DFT results

formula & symmetry & measured & theory & remark & result \\
\hline
CsNa2Sb & Fm-3m & - & DFT (PBEsol) & - & single-crystal elastic constant C44 7.40 GPa; Poisson's ratio νH in the Hill approximation 0.283; longitudinal sound velocity vl (polycrystalline) 2.870 km/s; transverse sound velocity vt of the polycrystalline aggregate 1.580 km/s; Debye temperature (elastic) 165.3 K \\
HfZr4C4O & I4/mmm & - & SevenNet-l3i5 (machine-learned potential) & - & single-crystal elastic constant C44 109.0 GPa; Poisson's ratio νH in the Hill approximation 0.286; longitudinal sound velocity vl (polycrystalline) 7.257 km/s; transverse sound velocity vt of the polycrystalline aggregate 3.971 km/s; Debye temperature (elastic) 562.5 K \\
Al3B3P4As2 & P3m1 & - & PET-OMAD-S (machine-learned potential) & - & single-crystal elastic constant C44 48.82 GPa; Poisson's ratio νH in the Hill approximation 0.266; empirically predicted hardness HV 8.306 GPa; longitudinal sound velocity vl (polycrystalline) 7.290 km/s; transverse sound velocity vt of the polycrystalline aggregate 4.114 km/s; Debye temperature (elastic) 535.4 K \\
HfInSe2 & R-3m & - & PET-OMat-S (machine-learned potential) & - & single-crystal elastic constant C44 3.78 GPa; Poisson's ratio νH in the Hill approximation 0.331 \\
WSi3C4 & R3m & - & SevenNet-l3i5 (machine-learned potential) & - & single-crystal elastic constant C44 63.65 GPa; Poisson's ratio νH in the Hill approximation 0.318; longitudinal sound velocity vl (polycrystalline) 7.642 km/s; transverse sound velocity vt of the polycrystalline aggregate 3.947 km/s; Debye temperature (elastic) 588.7 K \\
FeCo4Si2 & R-3m & - & PET-OMat-S (machine-learned potential) & - & single-crystal elastic constant C44 70.03 GPa; Poisson's ratio νH in the Hill approximation 0.310; longitudinal sound velocity vl (polycrystalline) 6.598 km/s; transverse sound velocity vt of the polycrystalline aggregate 3.461 km/s; Debye temperature (elastic) 509.1 K \\
CdZrF6 & P-31c & - & SevenNet-l3i5 (machine-learned potential) & - & single-crystal elastic constant C44 27.75 GPa; Poisson's ratio νH in the Hill approximation 0.067; longitudinal sound velocity vl (polycrystalline) 3.092 km/s; transverse sound velocity vt of the polycrystalline aggregate 2.107 km/s; Debye temperature (elastic) 262.5 K \\
Pt4Mg3Al & I4/mmm & - & SevenNet-0 (machine-learned potential) & - & single-crystal elastic constant C44 51.47 GPa; Poisson's ratio νH in the Hill approximation 0.395; longitudinal sound velocity vl (polycrystalline) 3.928 km/s; transverse sound velocity vt of the polycrystalline aggregate 1.637 km/s; Debye temperature (elastic) 220.7 K \\
Sn3Sb2Se6 & P-31m & - & PET-MAD-S 1.6 (machine-learned potential) & - & single-crystal elastic constant C44 25.06 GPa; Poisson's ratio νH in the Hill approximation 0.286; longitudinal sound velocity vl (polycrystalline) 3.477 km/s; transverse sound velocity vt of the polycrystalline aggregate 1.903 km/s; Debye temperature (elastic) 206.1 K \\
AuCu2Al & P4/mmm & - & EAM (force field) & - & single-crystal elastic constant C44 52.45 GPa; Poisson's ratio νH in the Hill approximation 0.364; longitudinal sound velocity vl (polycrystalline) 3.981 km/s; transverse sound velocity vt of the polycrystalline aggregate 1.843 km/s; Debye temperature (elastic) 253.2 K \\
Hg3Zn2Se5 & R3m & - & PET-MAD-S 1.6 (machine-learned potential) & - & single-crystal elastic constant C44 16.21 GPa; Poisson's ratio νH in the Hill approximation 0.342; longitudinal sound velocity vl (polycrystalline) 3.272 km/s; transverse sound velocity vt of the polycrystalline aggregate 1.604 km/s; Debye temperature (elastic) 179.1 K \\
BeHg4S5 & R3m & - & PET-OMat-S (machine-learned potential) & - & single-crystal elastic constant C44 18.11 GPa; Poisson's ratio νH in the Hill approximation 0.401; longitudinal sound velocity vl (polycrystalline) 3.212 km/s; transverse sound velocity vt of the polycrystalline aggregate 1.303 km/s; Debye temperature (elastic) 151.7 K \\
Ta2V & I4/mmm & - & SevenNet-0 (machine-learned potential) & - & single-crystal elastic constant C44 31.87 GPa; Poisson's ratio νH in the Hill approximation 0.431; longitudinal sound velocity vl (polycrystalline) 4.292 km/s; transverse sound velocity vt of the polycrystalline aggregate 1.498 km/s; Debye temperature (elastic) 197.6 K \\
YMnC & P42/mmc & - & PET-OMat-S (machine-learned potential) & not the ground state & single-crystal elastic constant C44 48.75 GPa; Poisson's ratio νH in the Hill approximation 0.280; longitudinal sound velocity vl (polycrystalline) 5.668 km/s; transverse sound velocity vt of the polycrystalline aggregate 3.133 km/s; Debye temperature (elastic) 411.0 K \\
IrCo3Al4 & P4/mmm & - & PET-OMat-S (machine-learned potential) & - & single-crystal elastic constant C44 131.3 GPa; Poisson's ratio νH in the Hill approximation 0.259; longitudinal sound velocity vl (polycrystalline) 6.359 km/s; transverse sound velocity vt of the polycrystalline aggregate 3.629 km/s; Debye temperature (elastic) 522.0 K \\
MgCdBeZnS4 & I-4 & - & PET-OMAD-S (machine-learned potential) & - & single-crystal elastic constant C44 34.60 GPa; Poisson's ratio νH in the Hill approximation 0.325; longitudinal sound velocity vl (polycrystalline) 5.468 km/s; transverse sound velocity vt of the polycrystalline aggregate 2.781 km/s; Debye temperature (elastic) 343.1 K \\
Ru2CuAl & P4/mmm & - & PET-OMat-S (machine-learned potential) & - & single-crystal elastic constant C44 140.8 GPa; Poisson's ratio νH in the Hill approximation 0.318; longitudinal sound velocity vl (polycrystalline) 5.829 km/s; transverse sound velocity vt of the polycrystalline aggregate 3.013 km/s; Debye temperature (elastic) 425.1 K \\
Mn3Fe2Co2 & R3m & - & SevenNet-0 (machine-learned potential) & - & single-crystal elastic constant C44 75.25 GPa; Poisson's ratio νH in the Hill approximation 0.353; longitudinal sound velocity vl (polycrystalline) 6.620 km/s; transverse sound velocity vt of the polycrystalline aggregate 3.158 km/s; Debye temperature (elastic) 479.4 K \\
MgHg2Be2Te5 & I-4m2 & - & PET-OMat-S (machine-learned potential) & - & single-crystal elastic constant C44 22.22 GPa; Poisson's ratio νH in the Hill approximation 0.312; longitudinal sound velocity vl (polycrystalline) 3.304 km/s; transverse sound velocity vt of the polycrystalline aggregate 1.728 km/s; Debye temperature (elastic) 184.8 K \\
Ni5AgIn9 & P31m & - & MACE-MPA-0 (machine-learned potential) & - & single-crystal elastic constant C44 37.30 GPa; Poisson's ratio νH in the Hill approximation 0.305; longitudinal sound velocity vl (polycrystalline) 3.997 km/s; transverse sound velocity vt of the polycrystalline aggregate 2.118 km/s; Debye temperature (elastic) 263.9 K \\
wurtzite HgTe & - & HgTe (F-43m): Poisson's ratio 0.35 (290 K, Hill average from single-crystal stiffnesses), longitudinal speed of sound 2.76 km/s (298 K), Debye temperature 141 K (from elastic constants, from ultrasonic elastic constants) & PET-OMat-S (machine-learned potential) & - & single-crystal elastic constant C44 11.38 GPa; Poisson's ratio νH in the Hill approximation 0.317; longitudinal sound velocity vl (polycrystalline) 2.590 km/s; transverse sound velocity vt of the polycrystalline aggregate 1.342 km/s; Debye temperature (elastic) 134.2 K \\
InSeBr & P63mc & - & r2SCAN+D3(BJ) & doubtful: the cell is unstable against strain in DFT & single-crystal elastic constant C44 6.00 GPa; Poisson's ratio νH in the Hill approximation 0.334 \\
Rh4As4Te3Se & R3 & - & MACE-MPA-0 (machine-learned potential) & - & single-crystal elastic constant C44 73.14 GPa; Poisson's ratio νH in the Hill approximation 0.268; longitudinal sound velocity vl (polycrystalline) 5.004 km/s; transverse sound velocity vt of the polycrystalline aggregate 2.819 km/s; Debye temperature (elastic) 344.9 K \\
In2Al4As3Bi3 & P3m1 & - & DFT (PBEsol) & - & single-crystal elastic constant C44 21.07 GPa; Poisson's ratio νH in the Hill approximation 0.287; longitudinal sound velocity vl (polycrystalline) 3.846 km/s; transverse sound velocity vt of the polycrystalline aggregate 2.102 km/s; Debye temperature (elastic) 227.2 K \\